| compound | space group | case | functional | remark | theoretical band gap [eV] | expt. |
|---|---|---|---|---|---|---|
| LiGa3P2Se2 | Fmm2, no. 42 | - | r2SCAN | - | 1.29 | - |
| SrZnSnSe4 | Ama2, no. 40 | - | HSE06 | - | 2.68 | SrZnSnSe4 (orthorhombic): band gap 2.14 eV |
| alpha-UO3 | P-3m1, no. 164 | spin polarisation off | HSE06 | - | 3.09 | UO3 (P-3m1): band gap 2.26 eV (film, UV-vis spectroscopy) |
| Ca3Pr2Pb4 | P21/c, no. 14 | - | HSE06 | 4f levels left out | 0.00 | - |
| dolomite-type SrSn(BO3)2 | R-3 | - | r²SCANh | - | 5.64 | - |
| Ba2HfO4 | I4/mmm, no. 139 | - | r²SCANh | - | 4.62 | - |
| Y3CuGeSe7 | P63, no. 173 | - | DD-r²SCANH with spin-orbit coupling | - | 2.08 | - |
| SrCa2(PO4)2 | R-3m, no. 166 | - | r2SCAN | - | 6.13 | - |
| BaAu2SiSe4 | C2221, no. 20 | - | DD-RSH-CAM with spin-orbit coupling | - | 1.88 | - |
| Ba9Nb2O(CN2)N8 | P-1, no. 2 | - | r²SCAN+rVV10 | - | 2.08 | - |
| Y2O2(O2) | C2/m, no. 12 | - | HSE06 | - | 5.66 | - |
| Na3Nb4O12 | P1, no. 1 | - | r2SCAN | - | 0.00 | - |